In the lab, unstrained TiAu2 (I4/mmm) shows a volume of 16.74 Å³/atom (diffraction). Calculations on tetragonal TiAu2 (space group I4/mmm, tetragonal) (+2.4% [100] uniaxial strain) with HSE06 hybrid DFT yield a cell volume per atom of 16.9 Å³ per atom.
Calculations on Ga4NP2Bi (space group Pmm2) with HSE06 hybrid DFT yield a cell volume per atom of 20.2 Å³ per atom.
With DFT (PBEsol), we obtain for tetragonal Ca2LaSc (space group P4mm, tetragonal) a cell volume per atom of 34.3 Å³ per atom.
With DFT (PBEsol), we obtain for trigonal TiCrSe2 (space group P-31m, trigonal) (remark: doubtful) a cell volume per atom of 16.8 Å³ per atom.
Calculations on trigonal Au2In2Sb (space group P-3m1, trigonal) (-1.5% [11-20] uniaxial strain) with r2SCAN meta-GGA yield a cell volume per atom of 24.1 Å³ per atom.
Calculations on Ir2PdZn4 (space group I4/mmm) with optB86b-vdW yield a cell volume per atom of 15.2 Å³ per atom.
Calculations on Ac2O2Se (space group P-3m1) with MACE-MPA-0+D3(BJ) (machine-learned potential) yield a cell volume per atom of 22.0 Å³ per atom.
With DFT (PBEsol), we obtain for orthorhombic Sr2AuSb (space group Amm2, orthorhombic) a cell volume per atom of 30.8 Å³ per atom.
Calculations on KNaAu2S2 (space group Amm2) with DFT (PBEsol) yield a cell volume per atom of 25.0 Å³ per atom.
With DFT (PBEsol), we obtain for Na4ZnAsP (space group R3m) a cell volume per atom of 25.6 Å³ per atom.
Calculations on orthorhombic PbGe2Si5 (space group Pmm2, orthorhombic) with GFN1-xTB (tight binding) yield a cell volume per atom of 24.7 Å³ per atom.
Calculations on tetragonal ZnGaAlS4 (space group I-4, tetragonal) with HISS yield a cell volume per atom of 20.8 Å³ per atom.
Calculations on orthorhombic ordered Hg0.25Mg0.75Se0.25Te0.75 (space group Amm2, orthorhombic) with r2SCAN meta-GGA yield a cell volume per atom of 32.2 Å³ per atom.
Calculations on hexagonal Mo3Co2Ni (space group P-6m2, hexagonal) with r2SCAN meta-GGA yield a cell volume per atom of 13.1 Å³ per atom.
In experiments on unstrained CdSe (P63mc), the volume is 28.05 Å³/atom (diffraction). With DFT-LDA, we obtain for cubic CdSe (space group F-43m, cubic) (under biaxial strain of -3% in the (111) plane) a cell volume per atom of 26.1 Å³ per atom.
With DFT (PBEsol), we obtain for rhombohedral ordered Sc0.5In0.25Al0.25N (space group R-3m, rhombohedral) (under biaxial strain of -0.75% in the (0001) plane) a cell volume per atom of 10.7 Å³ per atom.
With BEEF-vdW, we obtain for RbNaBr2 (space group P4/nmm) a cell volume per atom of 38.6 Å³ per atom.
Calculations on tetragonal InZrTe (space group P4/nmm, tetragonal) with r2SCAN+SOC yield a cell volume per atom of 30.2 Å³ per atom.
Calculations on tetragonal Na4GaI5 (space group I4/m, tetragonal) with r2SCAN meta-GGA yield a cell volume per atom of 34.3 Å³ per atom.
In experiments on TlPF6 (Pa-3), the volume is 15.64 Å³/atom (diffraction). With DFT-LDA, we obtain for TlPF6 (space group R-3m) a cell volume per atom of 13.3 Å³ per atom.
With DFT (PBEsol), we obtain for trigonal HfWTiN3 (space group P-3m1, trigonal) a cell volume per atom of 10.2 Å³ per atom.
With PET-MAD-S 1.6 (machine-learned potential), we obtain for trigonal In5GaP6 (space group P31m, trigonal) a cell volume per atom of 24.7 Å³ per atom.
With DFT (PBEsol), we obtain for orthorhombic Ni4ZnCuAl2 (space group Cmmm, orthorhombic) a cell volume per atom of 11.4 Å³ per atom.
With r2SCAN meta-GGA, we obtain for Ga4B2N4AsP (space group Cm) a cell volume per atom of 11.9 Å³ per atom.
Calculations on hexagonal MgCN2 (space group P63/mmc, hexagonal) with r2SCAN meta-GGA yield a cell volume per atom of 10.9 Å³ per atom.
With DFT (PBEsol), we obtain for monoclinic Ir3Ni2 (space group C2/m, monoclinic) a cell volume per atom of 12.7 Å³ per atom.
With DFT (PBEsol), we obtain for HfNbMoN3 (space group P312) a cell volume per atom of 10.7 Å³ per atom.
With PET-MAD-S 1.6 (machine-learned potential), we obtain for tetragonal MgLa2N2 (space group I4/mmm, tetragonal) a cell volume per atom of 19.0 Å³ per atom.
Calculations on orthorhombic ScPdAg (space group Cmcm, orthorhombic) with BLYP yield a cell volume per atom of 18.8 Å³ per atom.
With AM05, we obtain for wurtzite BeS (under biaxial strain of +1% in the (0001) plane) a cell volume per atom of 14.5 Å³ per atom.
Calculations on monoclinic ordered Ta0.5Nb0.5PtAu4 (space group C2/m, monoclinic) with HISS yield a cell volume per atom of 16.9 Å³ per atom.
With HSE06 hybrid DFT, we obtain for MgPd2Zn3 (space group P6/mmm) a cell volume per atom of 16.4 Å³ per atom.